DFT results

anatase-type ZrO2, (001)-oriented surface, 16.2 Å film | GGA-PBE | mean nearest-neighbour (NN) spacing: 2.078 Å | film thickness measured between the outermost atomic centers: 14.42 Å | minimum atomic pair distance r_min: 2.072 Å
cubic Mg2Si, (110)-oriented surface, 4.5 Å film | SCAN | conduction band minimum below the vacuum level: 3.12 eV
Ca2ZnN2 [I4/mmm] | GGA-PBEsol | calculated direct gap E_g,dir: 1.028 eV; vs experimental value: smallest direct gap 1.9 eV (crystalline Ca2ZnN2, powder)
Li2TaNbO6 [R-3] | GGA-PBEsol | m_h* (harmonic average over directions): 1.678 m_0 | Voigt–Reuss–Hill shear modulus: 99.37 GPa | polycrystalline Young's modulus (Hill): 243.6 GPa | stiffness matrix element C11: 269.9 GPa | stiffness matrix element C12: 51.66 GPa
MgSiO3 [C2/m] | rigid-ion Morse (force field) | cell volume per atom: 10.2 Å³/atom; vs experimental value: MgSiO3 (Pbca): volume 10.41 Å³/atom (diffraction)
Ba2PbAs2 [Cmc21] | GGA-PBEsol (remark: doubtful: the gap is so narrow that the bands may be inverted) | effective mass of electrons: 0.38 m_0
ZnIn2S4 [P63mc] | PBEsol0 | calculated direct gap E_g,dir: 1.684 eV; vs experimental value: band gap 2.5 eV (hexagonal, powder, 300 K, UV-Vis diffuse reflectance)
KSbO3 [R-3], (11-20)-oriented surface, 8.2 Å film | GGA-PBE | conduction band minimum below the vacuum level: 4.01 eV
VFe2Al [Immm], point defect Zn_Fe, under +2% of biaxial strain in the (110) plane, 12.5% Zn | GGA-PBE | calculated highest occupied to lowest unoccupied eigenvalue gap: 0.000 eV
Rb2Pd3Se4 [Fddd], (010) surface, 8.3 Å film | GGA-PBEsol | mean nearest-neighbour (NN) spacing: 2.640 Å | film thickness measured between the outermost atomic centers: 6.889 Å | minimum atomic pair distance r_min: 2.369 Å
ordered Hf0.25Ti0.75O2 [P2/m], point defect F_O (site 2 of 4), 6.25% F | GGA-PBE | calculated largest eigenvalue gap in the neighborhood of the Fermi level: 2.069 eV | calculated highest occupied to lowest unoccupied eigenvalue gap: 0.025 eV
Fe2CoNi3 [C2] | PET-OMat-S (machine-learned potential) | cell volume per atom: 11.1 Å³/atom
WN2 [P-6m2], (11-20)-oriented surface, 5.8 Å film | HSEsol | calculated E_gap: 0.00 eV
GaAlPSb [P3m1] | GGA-PBE | cell volume per atom: 25.4 Å³/atom
Ti2AgCu [P4mm], (110)-oriented surface, 6.7 Å film | PET-OMAD-S (machine-learned potential) | surface energy σ: 1.85 J/m^2
vacancy-ordered double perovskite Rb2TeCl6, (111)-oriented surface, 18.3 Å film | LDA | calculated E_gap: 2.49 eV; vs experimental value: bulk Rb2TeCl6 (Fm-3m): optical gap 2.38 eV (300 K, diffuse reflectance)